compound; symmetry; functional; volume [Å^3/atom]; observed
Ru2IrO6; P-3m1, no. 164; SevenNet-l3i5 (machine-learned potential); 9.6; -
Sc3Cu2In; P4/mmm, no. 123; GGA-PBEsol; 18.2; -
Nb5Mo4Co; P4/mmm, no. 123; r²SCAN; 16.2; -
Au3Cu; Pm-3m, no. 221; GGA-PBEsol; 15.7; volume = 15.58 Å³/atom (diffraction)
LuHCl; R-3m, no. 166; rVV10; 17.2; -
SrAuBi2; P4/nmm; MACE-MPA-0 (machine-learned potential); 29.8; -
CoV; P63/mmc, no. 194; MEAM (force field); 12.2; -
BaAuSbSe3; P21/m; PET-MAD-S 1.6 (machine-learned potential); 28.1; -
IrInO4; P2/c, no. 13; GGA-PBEsol; 11.7; -
LaPtGa2Al4; P4/mmm, no. 123; r²SCAN; 18.9; -
Mg6Bi2N; Fm-3m; GGA-PBEsol; 20.3; -
LiPoO2Br; P21/m, no. 11; HSE; 18.8; -